1. tetragonal Ca₂Cu₃AuGa₄ [P4̄m2]: DFT-r2SCAN rigidity modulus 30.3 GPa, Young's modulus 80.8 GPa, Poisson's ratio 0.33, theoretical density 6.87 g/cm3, bulk modulus 79.3 GPa, universal anisotropy index A^U 0.26
2. InGaSb2 [I-42d]: GW (G0W0 from HSE06) calculated energy gap 0.63 eV [measured: Ga0.5In0.5Sb (alloy, F-43m): band gap = 0.34 eV]
3. rhombohedral Bi₂ZnFeO₆ [R3]: r2SCAN+U average Bader charge of Bi 2.05 e, average Bader charge of Zn 1.37 e, average Bader charge of Fe 1.89 e, average Bader charge of O -1.23 e
4. tetragonal BaPdIn₂Sn [I4mm]: DFT-r2SCAN Ba-5d N(EF) per eV per Ba atom 0.41, Pd-4d N(EF) per eV per Pd atom 0.20, In-5s N(EF) per eV per In atom 0.096, In-5p N(EF) per eV per In atom 0.33, Sn-5s N(EF) per eV per Sn atom 0.027, Sn-5p N(EF) per eV per Sn atom 0.41
5. tetragonal Ba₂AgAu₃As₄ [P4̄m2]: DFT-r2SCAN reflectance trough wavelength 500 nm, dip reflectance 36 %
6. RbCu2ICl2 [P21/m]: r2SCAN+rVV10 ΔE(VB1–VB2) 0.04 eV
7. monoclinic AuAsOSe [P2₁]: DFT-r2SCAN ΔE(VB1–VB2) 0.40 eV
8. monoclinic InSe [C2/m]: r2SCAN+rVV10 CB effective mass me* at 4° from the a* direction 0.14 m0, me*[010] 0.37 m0, electron effective mass along a direction 4° from [001] 0.60 m0 [measured: InSe (layered, R3m): electron mass = 0.124 m_e (single crystal, in the basal plane, 4 K, oscillatory magnetoabsorption with nonparabolicity fit)]
9. Cs4Ru2OCl10 [Pbca]: r2SCAN+rVV10 ⟨V_Bader⟩(Cs) 35.9 Å³, ⟨V_Bader⟩(Ru) 12.3 Å³, ⟨V_Bader⟩(O) 12.1 Å³, ⟨V_Bader⟩(Cl) 29.5 Å³
10. LaScZn10 [Pmmm]: DFT-r2SCAN nearest-neighbour Zn–Zn distance 2.51 Å, NN Sc–Zn separation 2.89 Å, NN La–Zn separation 3.12 Å
11. tetragonal SrIn₆Sn₂ [P4/mmm]: DFT-r2SCAN formation energy per atom -0.15 eV atom⁻¹
12. tetragonal ScZrTi₂P₂ [I4mm]: DFT-r2SCAN ρλ product along the least favorable axis 32.8 ×10⁻¹⁶ Ω m²